Simulation summary

RPBE predicts that a freestanding sheet of Sb$_{4}$SeTe$_{5}$ (biaxial in-plane strain ε = +1%) has a conduction band minimum below the vacuum level of 4.20 eV. DFT (r2SCAN) predicts that MgPbAl$_{4}$O$_{8}$ (space group No. 216) has an E$_{form}$ of -2.83 eV per atom. DFT (PBE) predicts that CuS (space group No. 131) (-0.5% axial strain in the [110] direction) has an a-axis lattice constant of 3.500 angstrom, a c-axis lattice parameter of 5.999 angstrom, a mass density of 4.321 g/cm^3, a mean distance to the closest neighbouring atom of 2.305 angstrom, a shortest bond length from Cu to its first coordination sphere of 2.305 angstrom and a longest Cu–X distance (X = first-shell neighbor) of 2.305 angstrom. Measurements on unstrained CuS (covellite, P63/mmc) find a density of 4.671 g/cm³ (synthetic). rSCAN gives Cu$_{2}$InGaO$_{4}$ (space group No. 164) a calculated smallest valence-to-conduction band gap at the same k-point of 1.486 eV. WC gives Mo$_{2}$GeSn (space group No. 187) (at p = 4 GPa) a calculated bandgap energy of 0.00 eV. r²SCAN+rVV10 gives zinc-blende CdSe (space group No. 216) ((001) biaxial strain, ε = +1%) an atomic volume of 28.7 A^3/atom. In the lab, unstrained CdSe (P63mc) shows a volume of 28.05 Å³/atom (diffraction). DFT (r2SCAN) gives Nb2W2Mo (space group Cm) (-3% biaxial strain in the (001) plane) an electronic DOS in a window of about ±0.2 eV centered on the Fermi energy of 0.474 states/eV per atom, an E$_{strain}$ of 28.44 meV per atom and an avg. in-plane stress (+ = tension) of -9.202 GPa. DFT (LDA) gives Ag3Cu3Sn2 (space group Pm) (+2.4% biaxial strain in the (001) plane, other dimensions held) an electronic DOS in a window of about ±0.2 eV centered on the Fermi energy of 0.254 states/eV per atom.